formula; space group; case; measured; method; remark; result
tetragonal perovskite CsSrCl3; -; -; -; r2SCAN+D3(BJ); -; calculated band gap E_g 5.87 eV
NaHgPS4; I-4; (1 0 0) slab, slab thickness = 9.5 Å; -; PET-OMat-S (machine-learned potential); doubtful: the cells may differ in a second way, such as a distortion that only some of them made, so their differences needn't come from the stated change; surface formation energy 0.10 J/m^2
Y6SbTe3S2; C2/m; neutral missing Y atom (v_Y) (site 1 of 2), supercell of 36 atoms; -; HSE06; -; DOS within ~0.4 eV of E_F 0.323 states/eV per atom
Ca4BiTe2Br; I4/mmm; -; -; rev-vdW-DF2; doubtful: it includes the strain energy of another functional's geometry; E_f -1.56 eV per atom
PdNb2Te6; -; substitutional Sn on the Nb site (Sn_Nb) in a sheet, sublattice concentration 1/6; -; PBEsol; -; energy of substitution 2.33 eV
InAlN2; Pm; substitutional C on the N site (C_N) (site 3 of 8), sublattice concentration 1/16; -; HSE06; -; "calculated E_LUMO − E_HOMO 1.076 eV; cell spin magnetic moment 1 μ_B; largest atomic spin magnetic moment 0.306 μ_B"
TaTi3Cu6Ga2; Cm; -; -; v2-sregTM; -; magnetic moment per atom 0.28 μ_B/atom
BaAu3Ge; C2/m; substitutional Ni on the Au site (Ni_Au) (4-fold site), sublattice concentration 1/18; -; PBEsol; -; energy of substitution 0.49 eV
Rh2Sn3Pb; Fmm2; -; -; rev-vdW-DF2; -; DOS within ~0.4 eV of E_F 0.452 states/eV per atom
GaAl3N4; Cc; -; Al0.75Ga0.25N (alloy, wurtzite, P63mc): band gap = 5.25 eV (film, 300 K, deep-UV photoluminescence); HSE06; -; "calculated largest E_g near the Fermi energy 4.489 eV; calculated E_LUMO − E_HOMO 4.489 eV"
Hf2MoPd; Fm-3m; neutral Pd vacancy, 32-atom cell, from the pure elements; -; AM05; doubtful: it includes the strain energy of another functional's geometry; ΔE_f 3.45 eV
Na4OI2; I4/mmm; (100) surface, 4.6 Å film; -; HSE06; -; surface formation energy 0.24 J/m^2
BaCu3O4; Cmmm; Sn substituting for Cu (site 2 of 2), 1 in 12; -; HSE06; doubtful; "calculated largest E_g near the Fermi energy 2.134 eV; calculated E_LUMO − E_HOMO 2.134 eV; cell spin magnetic moment 3 μ_B; largest atomic spin magnetic moment 0.657 μ_B"
AgIn; P6/mmm; neutral missing In atom (v_In) (site 1 of 2), In-rich environment, 36 atoms per supercell; -; PET-OMat-S (machine-learned potential); -; ΔE_f 0.69 eV
MgYCo3Cu; R3m; -; -; PBEsol+DMFT; -; "maximum PM-phase persistent d-shell moment 0.732 μ_B; largest instantaneous d-shell moment m_inst 1.544 μ_B; quasiparticle mass enhancement 2.475"
Nb3Ru5B2; P4/mbm; neutral Nb on the Ru site (Nb_Ru) (4-fold site), vs. pure elements, 40 atoms/cell; -; BEEF-vdW; doubtful: it includes the strain energy of another functional's geometry; ΔE_f 1.87 eV